DFT results

Ba₃MnO₄ (barium manganese oxide) (R3̄c) / PBEsol / heat of formation: -2.3 eV/atom
chromium(II) oxide (CrO) (P4₂/mmc) / LDA / net magnetic moment μ: 0.0 μB/atom
Bi₂STe₂ (Cm) / LDA (remark: doubtful: the gap is so narrow that the bands may be crossed or inverted) / computed bandgap energy: 0.0 eV; vs measured: Bi2STe2 (R-3m): band gap 0.22 eV (polycrystal, from the Seebeck coefficient against temperature)
intermetallic In₄Bi (P3̄m1) / PET-OMAD-S (machine-learned potential) / bulk elastic modulus: 43 GPa
MgSn₂Se₃ (magnesium tin selenide) (C2/m), Imm2 ordering / HSE06 / energy relative to the Immm ordering: 0.002 meV/atom
SiSn (I4̄), under biaxial strain of +1.6% in the (001) plane, other dimensions fixed / LDA / computed bandgap energy: 0.4 eV
intermetallic NbCo₆Mo (P4/mmm) / optB86b-vdW / DOS near E_F (about ±0.2 eV): 1.053 states/eV per atom / near-E_F spin polarization: -10.74 % / largest atomic spin magnetic moment: 0.891 μ_B
calcium tetraborate (CaB₄O₇) (Cmcm) / DD-r2SCANH / computed direct band gap: 10.72 eV
PbNiC2O6 (R-3m) / PBEsol (remark: doubtful) / electron effective mass: 1.67 m0
monoclinic arsenic tritelluride, +1% [001] uniaxial strain / r2SCAN+D3(BJ) (remark: doubtful) / hole effective mass m_h* harmonically averaged over directions: 0.161 m0; vs measured: unstrained As2Te3 (C2/m): hole mass 0.5 m_e
manganese(II) oxide (MnO) (Cm), under an applied pressure of 4 GPa / PET-OMat-S (machine-learned potential) (remark: doubtful) / V/N: 14 Å³/atom; vs measured: MnO (Fm-3m) at ambient pressure: volume 10.98 Å³/atom (diffraction)
intermetallic Ta₂Nb₂Ru₅ (Immm) / optB88-vdW / DOS near E_F (about ±0.2 eV): 0.833 states/eV per atom
YAuSnS₃ (yttrium gold tin sulfide) (Cmcm) / r2SCAN / unit-cell edge length a: 4.048 angstrom / cell parameter along the b axis: 14.15 angstrom / c: 10.20 angstrom / density: 5.691 g/cm3 / average distance from each atom to its closest neighbor: 2.519 angstrom / d_min(Au–first shell): 2.330 angstrom
HfSeTe (P2₁/m) / MS0 / DOS near E_F (about ±0.2 eV): 0.087 states/eV per atom
Y4Co4InGa (C2), spins ferromagnetic / r2SCAN / unit-cell edge length a: 9.492 angstrom / cell parameter along the b axis: 5.426 angstrom / c: 7.720 angstrom / density: 6.703 g/cm3 / average distance from each atom to its closest neighbor: 2.563 angstrom / angle between the a and c axes of the conventional cell: 104.8 deg
GeSc₂S₂Te₂ (Imm2) / PBE0 / computed direct band gap: 1.394 eV
CuMo8 (I4/mmm), +0.5% uniaxial strain along [110] / MS0 / computed bandgap energy: 0.0 eV
intermetallic Mg₄ScAg₅ (P4/mmm) / PBEsol / computed bandgap energy: 0.0 eV
intermetallic Zr₂IrAu (Pmc2₁) / HSE06 / DOS near E_F (about ±0.2 eV): 0.430 states/eV per atom
intermetallic ZrTaMo₄ (Cmmm), strained +1.2% in shear between [010] and [001] / r2SCAN / DOS near E_F (about ±0.2 eV): 0.512 states/eV per atom / E_strained − E_unstrained: 0.652 meV/atom / σ_shear: 0.992 GPa
FePdS2 (P-6m2), at 4 GPa / PBEsol (remark: doubtful) / c: 7.240 angstrom
Nb₃Si₅C₈ (P3m1), under an applied pressure of 8 GPa / HSE06 / computed bandgap energy: 0.0 eV
KRb₂Pb₂Cl₈ (potassium rubidium lead chloride) (P1̄) / AM05 (remark: doubtful: the average over energy may be far from the value at the Fermi level itself, and can even change the other way) / DOS near E_F (about ±0.4 eV): 0.328 states/eV per atom
HfSn₂PtS₈ (hafnium tin platinum sulfide) (P2/m) / SCAN+rVV10 / hole effective mass m_h* harmonically averaged over directions: 1.101 m0